First-principles data

At the r2SCAN level, eta-Nb3Cr3C shows a theoretical density of 7.81 g/cm3, an energy above the convex hull of competing phases of 139 meV/atom, a cohesion energy of 5.45 eV per atom and a Fermi-level density of states of 0.19 per eV per atom.
According to HSE06, CsSb5Te8 in C2/m has a theoretical smallest direct band-gap energy Eg,dir of 0.86 eV.
According to r2SCAN, the (101) surface of MgHf2N3 in Pnma has a work function φ of 2.20 eV.
At the diffusion Monte Carlo on cohesion (with LDA's fixed nodes) level, crystalline pyrazine (C4H4N2) shows an atomisation energy per atom calculated with diffusion QMC of 4.90 eV per atom.
According to r2SCAN, Na2MgBr4 in Cmmm has a ΔEf of -1.76 eV per atom.
At the r2SCAN level, BaMg3TiN4 in P-1, no. 2 shows a theoretical density of 4.14 g/cm3, an energy above the convex hull of competing phases of 12 meV/atom and a cohesion energy of 4.63 eV per atom.
At the r2SCAN level, Zr3Te4 in Cmmm, no. 65 shows a theoretical density of 6.71 g/cm3, an energy above the convex hull of competing phases of 148 meV/atom, a cohesion energy of 4.67 eV per atom and a Fermi-level density of states of 0.68 per eV per atom.
According to r2SCAN+rVV10, InGaSeS2 in Cmc2_1, no. 36 has a theoretical density of 4.66 g/cm3, an energy above the convex hull of competing phases of -7 meV/atom and a cohesion energy of 3.68 eV per atom.
At the PBEsol+DMFT at 600 K with a fixed double counting, paramagnetic level, MnPtAl in P6_3/mmc, no. 194 shows a DMFT-calculated electronic gap of the paramagnet of 0.0 eV, a DMFT local moment μ_loc (instantaneous) of 3.77 μ_B and a DMFT persistent local moment of 3.64 μ_B.
According to HSE06, Ag2CdSiSeS3 in Cm, no. 8 has a theoretical smallest direct band-gap energy Eg,dir of 1.99 eV, a theoretical density of 4.74 g/cm3 and an energy above the convex hull of competing phases of 25 meV/atom.
At the r2SCAN level, Sc2NiSi in Amm2, no. 38 shows a compression modulus of 99 GPa.
At the HSE06 level, Th2AsON in P3m1, no. 156 shows a theoretical band gap of 1.52 eV.
At the r2SCAN level, the (10-1) surface of Zr2S3 in C2/m shows a work function φ of 4.01 eV.
According to HSE06, Li2HgSnTe4 in I-42m, no. 121 has a theoretical smallest direct band-gap energy Eg,dir of 1.24 eV and a theoretical fundamental gap including spin–orbit effects of 0.96 eV.
At the r2SCAN level, the (0001) surface of Ca3N2 in R-3c shows a surface energy per unit area of 0.86 J/m².
According to HSE06, Ca3Hf2O7 in Ccce, no. 68 has a theoretical band gap of 5.54 eV.
At the r2SCAN+rVV10 level, silver gallium oxide in Pna2_1, no. 33 shows a cell volume per atom of 13.4 Å³ per atom. When it is measured, the volume is 13.59 Å³/atom (293 K, diffraction).
According to r2SCAN, ordered CaTe0.2S0.8 in I4/mmm, no. 139 has a cell volume per atom of 25.1 Å³ per atom.
According to r2SCAN, a (111)-oriented Li2MgSi surface in P-43m, no. 215 (remark: may be polar) has a surface energy per unit area of 0.76 J/m².
At the r2SCAN level, a (102)-oriented CsCu4S3 surface in P4/mmm, no. 123 shows a surface energy per unit area of 0.24 J/m².
According to r2SCAN, a (103)-oriented MnCuAl2 surface in P4/mmm, no. 123 has a work function φ of 4.41 eV.
According to G0W0 from r2SCAN, C14H12N4S2F2 in P-1 has a theoretical difference between the direct and fundamental G0W0 band gaps without excitonic effects of 0.00 eV.
According to r2SCAN, Ca2Ti3O8 in C2/m has a theoretical band gap of 3.24 eV.
At the r2SCAN+U level, Sr3TiVO7 in I4mm, no. 107 shows a G-modulus of 86 GPa and a modulus of elasticity of 216 GPa.
At the HSE06 level, brucite magnesium dihydroxide in P-3m1, no. 164 shows a theoretical band gap of 6.45 eV.
According to r2SCAN, ScNb2O6 in P21/c (remark: the magnetic order is undecided) has a maximum local moment m_max of 0.22 μ_B, a saturation magnetic polarisation Js of 0.10 T, an absolute spin polarisation at the Fermi level of 68 % and an energy of the lowest non-ferromagnetic order relative to the ferromagnetic state of 3 meV per magnetic atom.
According to r2SCAN, La16Ni8O33 in I-4, no. 82 has a ΔEf of -2.94 eV per atom.
According to r2SCAN, HfZrN in Pmn21 has a compression modulus of 190 GPa.
At the r2SCAN level, MgPd4Au4 in I4/mmm, no. 139 shows a theoretical density of 14.15 g/cm3, an energy above the convex hull of competing phases of 8 meV/atom and a Fermi-level density of states of 0.31 per eV per atom.
According to r2SCAN, Ba2AgGa7 in P-4m2 (no spin) has a theoretical band gap of 0.00 eV.
At the r2SCAN level, LiTaO2 in R3m shows a theoretical density of 9.53 g/cm3, an energy above the convex hull of competing phases of 26 meV/atom and a cohesion energy of 6.34 eV per atom.
At the r2SCAN+rVV10 level, Na2GeS3 in P21/c shows a ΔEf of -1.00 eV per atom.